- hcp Cu [P63/mmc]: EAM (force field) V/N 11.8 A^3/atom; vs experiment: Cu (Fm-3m): volume = 11.58 Å³/atom (diffraction)
- CrCo4Ga3 intermetallic [P4/mmm]: LDA (VWN) DOS near E_F (about ±0.2 eV) 0.739 states/eV per atom, near-E_F spin polarization 57.59 %, maximum local spin moment 1.386 Bohr magnetons
- ordered MgS0.25Se0.5Te0.25 [C222], C222 site ordering: SCAN (remark: doubtful: it includes the strain energy of another functional's geometry) E − E(P-4m2 ordering) -3.336 meV atom⁻¹
- vanadium gallium carbide V3GaC [Pm-3m], fixed Ti3GaC cell: MS-B86bl magnetization M 0.88 Bohr magnetons per atom
- magnesium scandium tantalum oxide Mg2ScTaO6 [R3]: TASK theoretical bandgap energy 5.50 eV
- Cr2Al intermetallic [P-3m1], magnetic ordering: 120° spiral: WC (remark: doubtful: it includes the strain energy of another functional's geometry) energy relative to the ferromagnetically initialized state 0.019 meV per Cr atom
- MgNa2SiSe4 [I-42m]: HSE electron effective mass m* 0.26 mₑ
- ordered Ga0.2Al0.8P0.8As0.2 [R3m]: MS2 theoretical smallest direct gap 2.361 eV
- barium iron fluoride Ba2FeF6 [I4/mmm]: MACE-MPA-0 (machine-learned potential) (remark: doubtful: it relaxed to a cell whose proportions differ from the given one's by over 8%; without LO-TO splitting) ω_max(Γ) 416 cm^-1
- MnPd4 intermetallic [P-1], ε = +1% along [010], all other strain components zero: PET-OMat-S (machine-learned potential) energy difference ΔE with respect to the unstrained lattice 0.967 meV atom⁻¹, uniaxial stress (+ tensile, − compressive) 2.040 GPa
- barium tantalum platinum silicide Ba2TaPt4Si3 [P-4m2]: r²SCAN bulk modulus B_0 116 GPa
- rubidium sodium technetium oxide RbNa2TcO4 [I-4]: DD-r2SCANH theoretical smallest direct gap 3.572 eV
- RbCrS2O8 [P-3], fixed KCrS2O8 cell: GGA-PBEsol magnetization M 0.25 Bohr magnetons per atom; vs experiment: unstrained RbCrS2O8 (P-3): saturation moment per atom = 0.25 μB (powder, 1.8 K, magnetisation against field)
- TaRuCo2 intermetallic [I4/mmm]: HSE (remark: doubtful: it includes the strain energy of another functional's geometry) formation energy per atom 0.17 eV/atom
- calcium niobium oxide Ca2NbO4 [I4/mmm]: HSE V/N 13.4 A^3/atom
- lanthanum tungsten carbide La2W2C3 [C2/m]: SCAN (remark: doubtful: it includes the strain energy of another functional's geometry) formation energy per atom -0.22 eV/atom